1. KLiCdSe2 (space group C2/m): HSE06 formation energy -1.1 eV/atom
2. Sr3RuFe2O9 (space group P4/mmm): PBEsol formation energy -2.1 eV/atom
3. CuSn2As3 (space group Cc): PET-OMAD-S (machine-learned potential) formation energy 0.0 eV/atom
4. KAg3CdC6N6 (space group P312): SevenNet-0 (machine-learned potential) formation energy 0.2 eV/atom
5. CsInS2 (space group R-3m): WC (remark: doubtful: it includes the strain energy of another functional's geometry) formation energy -1.0 eV/atom
6. Sm2Ni2In (space group Cmmm): SOGGA11 (remark: doubtful: it includes the strain energy of another functional's geometry) formation energy -0.3 eV/atom
7. Cd5BeS3Se3 (space group P3m1): MS1 (remark: doubtful: it includes the strain energy of another functional's geometry) formation energy -0.6 eV/atom
8. Co3Zn (space group Imm2): PBEsol formation energy 0.0 eV/atom
9. Mg3PtAu2 (space group P4/mmm): HSE06 (remark: doubtful: it includes the strain energy of another functional's geometry) formation energy -0.7 eV/atom
10. FeCo5Ge3 (space group P63/mcm): PBEsol formation energy -0.2 eV/atom
11. RuPdGe2Si2 (space group R-3m): SCAN (remark: doubtful: it includes the strain energy of another functional's geometry) formation energy -0.2 eV/atom
12. Mn2MoN (space group R3m): HSE06 (remark: doubtful: it includes the strain energy of another functional's geometry) formation energy 0.5 eV/atom
13. ZrTi4O10 (space group P-3m1): rVV10 formation energy -3.1 eV/atom
14. Na2H4ScO4Cl (space group P4/nmm): AM05 (remark: doubtful: it includes the strain energy of another functional's geometry) formation energy -1.8 eV/atom
15. Sn3CoNi12 (space group P4/mmm): r2SCAN formation energy -0.1 eV/atom
16. PtNi (space group Pmmn): r2SCAN formation energy -0.1 eV/atom; vs lab value: PtNi (P4/mmm): formation enthalpy -19 kJ/mol (298 K, calorimetry)